r2SCAN predicts that Y₂Si₂O₇ (space group Fd3̄m) (temperature: 300) has a κph ∥ c (300 K, BTE, r2SCAN) of 7.80 W/m·K. As measured, Y2Si2O7 (C2/m) has a thermal conductivity of 6.3 W/(m K) (polycrystal, 295 K, steady-state thermoreflectance).
r2SCAN+rVV10 predicts that TmOI (space group P4/nmm) (temperature: 300) has a κph ∥ c (300 K, BTE, r2SCAN) of 0.65 W/m·K.
r2SCAN+D4 predicts that GeSi₂As (space group R3̄m) (temperature: 300) has a κph ∥ c (300 K, BTE, r2SCAN) of 3.01 W/m·K.
r2SCAN predicts that phenakite-type BeP₂N₄ (temperature: 300, grain: 20) has a κph ∥ c (300 K, BTE, r2SCAN) of 122.61 W/m·K.
r2SCAN+rVV10 predicts that Ag₂ZnGeTe₄ (space group I4̄) (temperature: 300) has a κph ∥ c (300 K, BTE, r2SCAN) of 1.25 W/m·K.
r2SCAN predicts that CuAu-ordered Ga₀.₅Al₀.₅N (temperature: 300, grain: 20) has a κph ∥ c (300 K, BTE, r2SCAN) of 118.59 W/m·K.
r2SCAN+rVV10 gives sulvanite-type Cu₃TaTe₄ (temperature: 300) a κph ∥ c (300 K, BTE, r2SCAN) of 5.05 W/m·K.
r2SCAN gives BaLa₂ZnTe₅ (space group I4/mcm) (temperature: 300) a κph ∥ c (300 K, BTE, r2SCAN) of 0.35 W/m·K.
r2SCAN predicts that Zn2AuInTe4 (space group I-42m) (temperature: 300) has a κph ∥ c (300 K, BTE, r2SCAN) of 0.82 W/m·K.
r2SCAN gives Al₂Nb₆O₁₁ (space group P3̄m1) (temperature: 300, grain: 50) a κph ∥ c (300 K, BTE, r2SCAN) of 17.78 W/m·K and a bulk-normalised phonon thermal conductivity κph/κph,bulk at grain size d = 50 nm and T = 300 K (r2SCAN) of 29 %.
r2SCAN gives CdIn₂SnP₄ (space group I4̄2m) (temperature: 300) a κph ∥ c (300 K, BTE, r2SCAN) of 27.48 W/m·K.
r2SCAN gives ZnGe₃Si₄As₂ (space group I4̄m2) (temperature: 300) a κph ∥ c (300 K, BTE, r2SCAN) of 19.90 W/m·K and a r2SCAN isotope effect P = (κ_pure − κ_nat)/κ_nat on the lattice thermal conductivity at 300 K of 13.3 %.
r2SCAN+rVV10 predicts that MgBr₂ (space group P3̄m1) (temperature: 300) has a κph ∥ c (300 K, BTE, r2SCAN) of 0.95 W/m·K.
r2SCAN predicts that Mg3ZnO4 (space group Pm-3m) (temperature: 300) has a κph ∥ c (300 K, BTE, r2SCAN) of 23.03 W/m·K.
r2SCAN+rVV10 gives Hg2GeTe4 (space group I-4) (temperature: 300) a κph ∥ c (300 K, BTE, r2SCAN) of 0.79 W/m·K. Measurements on it find a thermal conductivity of 1 W/(m K) (polycrystal, 323 K, less the electrons' part).
r2SCAN gives xenotime-type ScPO₄ (temperature: 300) a κph ∥ c (300 K, BTE, r2SCAN) of 22.03 W/m·K.
r2SCAN+rVV10 predicts that Ga₂Te₅ (space group I4/m) (temperature: 300) has a κph ∥ c (300 K, BTE, r2SCAN) of 4.22 W/m·K.
r2SCAN gives MgNb₄Se₈ (space group F4̄3m) (temperature: 300) a κph ∥ c (300 K, BTE, r2SCAN) of 5.94 W/m·K.
r2SCAN+rVV10 gives InGaS2 (space group Pnma) (temperature: 300) a κph ∥ c (300 K, BTE, r2SCAN) of 4.95 W/m·K.
r2SCAN gives CaTiTeO₆ (space group P312) (temperature: 300) a κph ∥ c (300 K, BTE, r2SCAN) of 4.37 W/m·K.
r2SCAN predicts that BeZn₂SiAsPSe₂ (space group Pmm2) (temperature: 300) has a κph ∥ c (300 K, BTE, r2SCAN) of 14.17 W/m·K.
r2SCAN predicts that ZrNiGe half-Heusler (temperature: 300) has a κph ∥ c (300 K, BTE, r2SCAN) of 20.52 W/m·K and a r2SCAN isotope effect P = (κ_pure − κ_nat)/κ_nat on the lattice thermal conductivity at 300 K of 19.1 %.
r2SCAN+rVV10 gives NaBiTeSe (space group R3m) (temperature: 300) a κph ∥ c (300 K, BTE, r2SCAN) of 0.85 W/m·K.
r2SCAN predicts that Na₂CaTi₃W₃FeCo₅As₉ (space group P31m) (temperature: 300) has a κph ∥ c (300 K, BTE, r2SCAN) of 2.13 W/m·K.